DFT results

We ran derived from r²SCAN, and from the RPA on the lowest face (on RPBE's orbitals, with r²SCAN's relaxation) on tetragonal AlRuSc (I4mm) and found that its product of shear modulus and interatomic spacing divided by the surface energy in the random phase approximation is 12.7. We ran DFT-r2SCAN on orthorhombic FeO7SbY2 (Imma) and found that its rigidity modulus is 101 GPa and its Young's modulus E is 256 GPa. When cubic ordered In0.125Ga0.875Sb (F-43m) is calculated with r²SCAN+rVV10, the density is 5.61 g cm⁻³, the energy above the convex hull of competing phases is 10 meV atom⁻¹ and the cohesive energy E_c is 3.08 eV atom⁻¹. When monoclinic CdC6O4N2H2 (P21/c) is calculated with r²SCAN+rVV10, the average volume per atom is 10.7 Å^3/atom. In the lab, it shows a volume of 11.25 Å³/atom (298 K, diffraction). When the (10-1) surface plane of triclinic AlCl4Sb2Te2 (P-1) is calculated with the study of adsorption in HSE06+D4 (starting from r²SCAN+rVV10's structures), the adsorption energy E_ads of CO calculated using HSE06 with the D4 dispersion correction is -0.29 eV. When Al7IrW12O48 (P1) is calculated with DFT-r2SCAN, the magnetic moment is 0.00 μB/atom. We ran PBE0 on triclinic O32TaZr15 (P1) and found that its average volume per atom is 11.7 Å^3/atom. When a neutral O vacancy in NaHgAsO4 (Cmcm) is calculated with r²SCAN with the RPA's correction, the RPA-corrected E_f(V_O) is 2.54 eV.